Simulation summary

| crystal | symmetry | measured | functional | result |
|---|---|---|---|---|
| (NH<sub>4</sub>)<sub>2</sub>ReI<sub>6</sub> | Fm-3m | - | r²SCAN+rVV10 | net magnetic moment μ 0.0 μ_B/atom |
| Pt<sub>2</sub>SnSi<sub>2</sub> | P6<sub>3</sub>/mmc | - | r²SCAN | ΔH<sub>f</sub> -0.6 eV per atom |
| PbAl<sub>2</sub>Te<sub>4</sub> | I-4 | - | r²SCAN+rVV10 | net magnetic moment μ 0.0 μ_B/atom |
| Rb<sub>3</sub>U<sub>4</sub>O<sub>13</sub> | Cmcm | - | r²SCAN+U | maximum magnetic moment on an individual atom 0.90 μ_B; spontaneous magnetization 0.04 T; ferromagnetic stabilization energy relative to the lowest competing magnetic order 413 meV per magnetic atom |
| PaNTe | Pmmn | - | r²SCAN+rVV10 | mass density 7.89 g cm⁻³; formation energy ΔE<sub>cp</sub> relative to the most competing phases 349 meV atom⁻¹; E<sub>coh</sub> 6.17 eV per atom |
| Cs<sub>2</sub>LiMn(CN)<sub>6</sub> | Fm-3m | volume 18.96 Å³/atom (diffraction) | r²SCAN | cell volume per atom 19 Å³/atom |
| BaAgP | P6<sub>3</sub>/mmc | - | r²SCAN | r2SCAN high-frequency relative permittivity 10.77 |
| Mg<sub>3</sub>SbN | P6<sub>3</sub>/mmc | - | r²SCAN | cell volume per atom 17 Å³/atom |